Calculated properties

PBE0@PBE gives orthorhombic ZnSnN₂ in Pna2₁, orthorhombic a computed bandgap of 1.96 eV.
rev-vdW-DF2 gives Ge1 In2 Sn1 Te5 in R3m, rhombohedral a ΔHf of -0.23 eV atom⁻¹.
HSE predicts that a sheet of Sc2BiSbSe4Te2 has a computed bandgap of 1.81 eV.
GGA-PBE predicts that Lu1 O8 Ta2 Y1 in C2, monoclinic has a hole eff. mass (directional harmonic avg.) of 1.855 m0.
r²SCAN predicts that Mo2P3F3 in Cmmm (at 6 GPa) has a maximum first-shell bond length around molybdenum of 2.308 angstrom and a volume change of -5.040 %.
GW (G0W0 from PBEsol) predicts that Be4 O7 Te1 in F-43m, cubic (at 12 GPa) has a computed bandgap of 4.68 eV.
PBE+D3 predicts that ordered Ge₁.₅Si₁.₅N₄ in R3, rhombohedral (-3.6% uniaxial strain along [0001], other dimensions held) (remark: doubtful) has a hole eff. mass (directional harmonic avg.) of 1.306 m0.
optB88-vdW gives Pt1 Se4 Ti1 in P2/m, monoclinic (at 8 GPa) (remark: doubtful) a N(E) within ~0.2 eV of EF of 0.254 states/eV per atom.
GGA-PBEsol predicts that Al1 Th1 in Cmcm, orthorhombic (+2.4% uniaxial strain along [100]) has a N(E) within ~0.2 eV of EF of 0.987 states/eV per atom, an average vF of 3.568 10⁵ m/s, a strain energy per atom of 2.436 meV atom⁻¹ and a uniaxial stress (tension positive) of 1.398 GPa.
PET-MAD-S 1.6 (machine-learned potential) predicts that TaNbN2 in P-6 (remark: without LO-TO splitting) has a highest Γ-point phonon frequency of 681 cm⁻¹.
HSE predicts that S3 Sb2 Sc2 Te3 in C2/m, monoclinic (remark: doubtful: the step to a band edge, which was taken from another method's bands, may not hold here) has a computed bandgap of 0.79 eV.
GGA-PBEsol gives Ba1 O2 S2 Sr1 Zn2 in Amm2, orthorhombic (-2.25% biaxial strain in the (001) plane) a cell volume per atom of 17.5 Å3/atom.
PET-MAD-S 1.6 (machine-learned potential) gives ordered PbSe₀.₅Te₀.₅ in R-3m, rhombohedral (+2% biaxial strain in the (0001) plane) (remark: without LO-TO splitting) a highest Γ-point phonon frequency of 120 cm⁻¹.
WC predicts that Li8VO6 in R-3 (at 9 GPa) has a computed bandgap of 0.00 eV.
PBEsol+D3(BJ) gives Ag2 La1 in Imma, orthorhombic (+3% biaxial strain in the (010) plane, other dimensions held) a N(E) within ~0.2 eV of EF of 0.894 states/eV per atom.
Tersoff (force field) gives Ge1 Si13 in R3m, rhombohedral (+3.6% biaxial strain in the (0001) plane) a strain energy per atom of 32.74 meV atom⁻¹ and an average of the two in-plane principal stresses (tension taken as positive) of 6.871 GPa.
GLLB-SC gives wurtzite ZnSe in P6₃mc, hexagonal (at 2 GPa) an electron effective mass of 0.12 m0. In experiments on ZnSe (zincblende, F-43m) at ambient pressure, the electron mass is 0.14 m_e (300 K).
SCAN gives Au1 Pt1 in P4/mmm, tetragonal a cell volume per atom of 15.9 Å3/atom.
MACE-MPA-0 (machine-learned potential) predicts that As3 B1 In2 in Imm2, orthorhombic has a ΔHf of 0.03 eV atom⁻¹.
SevenNet-l3i5+D3(BJ) (machine-learned potential) predicts that Mo1 S2 Se2 W1 in P3m1, trigonal (-2.4% biaxial strain in the (0001) plane) has a strain energy per atom of 16.09 meV atom⁻¹ and an average of the two in-plane principal stresses (tension taken as positive) of -5.962 GPa.
rev-vdW-DF2 predicts that InGaSe2 in P3m1 (-3% uniaxial strain along [11-20]) has a computed minimum direct band gap of 0.437 eV.
LDA predicts that hexagonal Li₃Sb has a hole eff. mass (directional harmonic avg.) of 0.458 m0.
rigid-ion Morse (force field) predicts that baddeleyite (ZrO₂) (-3% biaxial strain in the (001) plane) has a cell volume per atom of 11.5 Å3/atom. As measured, unstrained ZrO2 (P21/c) has a volume of 11.73 Å³/atom (298 K, diffraction).
PBE+U predicts that Cu1 Fe1 Mo2 O8 in C2/c, monoclinic has a net magnetic moment μ of 0.00 μB per atom.